Calculated properties

Task: estimate the DD-RSH-CAM with spin-orbit coupling result for trigonal LiBa4SbTe3 in P3m1, #156.
Answer: calculated VBM–CBM gap 1.7 eV

Q: What does HSE06+D3 give for beta-GaTe?
A: The calculated VBM–CBM gap is 0.7 eV.
Experimentally, GaTe (P63/mmc) has a smallest direct gap of 1.45 eV (film, optical transmission).

Task: estimate the HSE06 result for trigonal ordered Mg2.5Zn1.5Ta2O9 in P3, #143.
Answer: calculated VBM–CBM gap 5.4 eV

Q: What does r²SCAN give for BaSi2O2N2 in Pbcn?
A: The calculated VBM–CBM gap is 3.5 eV.
As measured, BaSi2O2N2 (phase not stated) has a band gap of 6.6 eV.

Q: What does r2SCANh give for monoclinic Sr7NiSn8O24 in Pm, #6?
A: The calculated VBM–CBM gap is 3.0 eV.

Q: What does HSE06 give for orthorhombic BiInTe in Pnma, #62?
A: The calculated VBM–CBM gap is 1.0 eV.

Task: estimate the r2SCAN+rVV10 result for Sc6WO12 in R-3.
Answer: calculated VBM–CBM gap 3.6 eV

Task: estimate the r2SCANh result for triclinic Sr12PbBi5PtSc5O36 in P1, #1.
Answer: calculated VBM–CBM gap 2.0 eV

Task: estimate the HSE06 result for NaMnSi2O6 in C2/c.
Answer: calculated VBM–CBM gap 3.0 eV

Task: estimate the r²SCAN result for B2 HfRu in Pm-3m.
Answer: calculated VBM–CBM gap 0.0 eV

Task: estimate the DD-r2SCANH with spin-orbit coupling result for monoclinic Na8La10N2S17 in Cm, #8.
Answer: calculated VBM–CBM gap 2.4 eV

Q: What does r2SCAN+U+rVV10 give for monoclinic Ti4Ge7TcF32 in Pm, #6?
A: The calculated VBM–CBM gap is 1.5 eV.

Q: What does HSE06 give for orthorhombic ordered Sn0.1Si0.9 in Imm2, #44?
A: The calculated VBM–CBM gap is 0.7 eV.

Q: What does HSE06 give for trigonal Na2TlPt3Ir3B7N7Te12 in P3, #143?
A: The calculated VBM–CBM gap is 0.5 eV.

Task: estimate the HSE06 result for orthorhombic Hg3InAs3Se9 in I222, #23.
Answer: calculated VBM–CBM gap 2.3 eV

Task: estimate the r2SCAN+rVV10 result for orthorhombic RbAu(OH)4 in I222, #23.
Answer: calculated VBM–CBM gap 3.1 eV